Calculations on YGaO3 in R-3c with r²SCAN yield an E_form of -2.95 eV atom⁻¹.

Calculations on Sr2Au3Ge in R-3m with r²SCAN yield an E_form of -0.59 eV atom⁻¹.

With rMS-RPBEl, we obtain for KBaSeBr in P4/mmm an E_form of -1.89 eV atom⁻¹.

With vdW-DF3-opt2, we obtain for GaN in P42/mnm an E_form of -0.55 eV atom⁻¹. Measurements on GaN (P63mc) find a formation enthalpy of -160 kJ/mol (298 K, thermochemical tables).

Calculations on RuPdSi in F-43m with HSE06 (remark: doubtful: it includes the strain energy of another functional's geometry) yield an E_form of -0.54 eV atom⁻¹.

With PBEsol, we obtain for spinel MgSc2Se4 in Fd-3m an E_form of -1.57 eV atom⁻¹.

With optB88-vdW, we obtain for RuPt3Ni2 in P3m1 (remark: doubtful: it includes the strain energy of another functional's geometry) an E_form of 0.08 eV atom⁻¹.

Calculations on ordered Ga0.4Al0.6N in Imm2 with r²SCAN yield an E_form of -1.27 eV atom⁻¹.